hybrid DFT (HSE06) gives HoFeO3 perovskite (remark: 4f levels left out) a theoretical minimum direct energy gap of 3.64 eV. In experiments on it, the optical gap is 2.07 eV (taking the gap as direct, at room temperature, from a Tauc plot of absorbance, on a polycrystal).
HSEsol gives Hg2Cd3SeS4 [#119] a total magnetic moment per atom of 0.00 μ_B/atom.
hybrid DFT (HSE06) gives SrCoRuO5 [#14] a theoretical energy gap of 1.80 eV.
DFT (r2SCAN) predicts that Cu2BeGeTe4 [I-4] has an electronic part of the relative permittivity at the r²SCAN level of 14.04.
r2SCAN+rVV10 gives AgCd2GaS4 [I-42m] a total magnetic moment per atom of 0.00 μ_B/atom.
DFT (r2SCAN) gives AcPtAl [#62] a V/N of 24.2 Å³/atom.
DFT (r2SCAN) gives SmUN2 [P4/mmm] a ρ_calc of 11.21 g/cm³, a formation energy with respect to competing phases of 57 meV atom⁻¹ and a N(EF) of 0.43 per eV per atom.
DFT (r2SCAN) predicts that the LuCrO3 (121) surface [#62] has a molecular H2O adsorption energy (DFT, r2SCAN) of -1.44 eV.
DFT (r2SCAN) gives SrCr10O15 [#64] a largest atomic magnetic moment of 2.65 Bohr magnetons, a saturation magnetic polarisation Js of 0.00 T, a magnitude of the spin polarization at the Fermi level of 0.00 % and a magnetic energy difference ΔE = E_other − EFM (lowest-energy other order) of -85 meV per magnetic atom.
DFT (r2SCAN) gives H at an interstitial site (H_i) in SrPtIn4 [#63] (remark: in a cell of 24 atoms) an Eb of one added H atom of -0.29 eV and a partial atomic volume of a single added H atom of 3.4 Å³.
DFT (r2SCAN) gives WAl5 [#182] a shear modulus of 111 GPa and an E-modulus of 264 GPa.
DFT (r2SCAN) gives the (0001) surface of Co2Al [P-3m1] a surface energy σ of 2.44 J m-2.
hybrid DFT (HSE06) predicts that Ti2VO5 [#63] has a total magnetic moment per atom of 0.38 μ_B/atom.
DFT (r2SCAN) gives Y3Au4Ga7 [C2/m] a ΔHf of -0.67 eV/atom.
G₀W₀@r2SCAN gives rock-salt GaN [#225] (start: r²SCAN) a minimum over k of Ec(k) − Ev(k) in r2SCAN-based G0W0 of 4.33 eV and an Eg,dir − Eg (G0W0 on r2SCAN) of 2.30 eV. When GaN (P63mc) is measured, the band gap is 3.39 eV (300 K).
DFT (r2SCAN) predicts that MnPd6Bi [#123] has a bulk modulus B0 of 152 GPa.